DFT results

TiMoC (R3m, No. 160) (constrained to the WMoC lattice) was studied in PBEsol, where its average nearest-neighbor distance equals 2.081 Å and its average distance from the Ti site to its 3 nearest neighbors equals 2.080 Å. Within HSE06, Be₂C (Fm3̄m, No. 225) (uniaxial ε_[111] = +1.6%, ε⊥ = 0) is found to have a computed minimum direct band gap of 4.849 eV. Ti₂NbCN₂ (I4/mmm, No. 139) was studied in PET-OMat-S (machine-learned potential), where its cell volume per atom equals 10.3 Å³ per atom. Sr₂NH (R3̄m, No. 166) was studied in r2SCAN+D4, where its computed band gap Eg equals 2.12 eV. Within r2SCAN, InTe-II is found to have an intrinsic resistivity at 300 K of 25.1 uOhm cm. Within PBEsol, NaPF6 (Fm-3m) (+3% biaxial strain in the (001) plane) is found to have a computed band gap Eg of 7.00 eV. LaAlGe (I4₁md, No. 109) ((001) plane strained biaxially by +3.6%) was studied in revPBE+D3(BJ), where its cell volume per atom equals 23.7 Å³ per atom. Experiment gives unstrained LaAlGe (I41md) a volume of 23.23 Å³/atom (diffraction). Within HSE06@PBE, rhombohedral NaN₃ is found to have a computed band gap Eg of 5.30 eV.